- Ni2Pd3Cu2Au [#115]: r2SCAN volume 13 Å³ per atom
- Cu2NiWS5 [I-42m]: r2SCAN+rVV10 volume 20 Å³ per atom
- Hf5B2 [#12]: r2SCAN volume 17 Å³ per atom
- Mg2SnPBr3 [#129]: r2SCAN+rVV10 volume 27 Å³ per atom
- NaCaAs [#189]: r2SCAN volume 24 Å³ per atom
- Al2IrO5 [#164]: r2SCAN volume 12 Å³ per atom
- Ba2MnF7 [#15]: r2SCAN+U volume 16 Å³ per atom
- Y4ZrSi [#57]: r2SCAN volume 28 Å³ per atom
- BaSiBi [#1]: r2SCAN volume 36 Å³ per atom
- Ca2SiO4 [#12]: r2SCAN volume 13 Å³ per atom [measured: Ca2SiO4 (P21/c): volume = 12.32 Å³/atom (diffraction)]
- CuFeRh2O5 [#187]: r2SCAN+U volume 11 Å³ per atom
- CuFe(CO3)2 [#2]: r2SCAN+U+rVV10 volume 9 Å³ per atom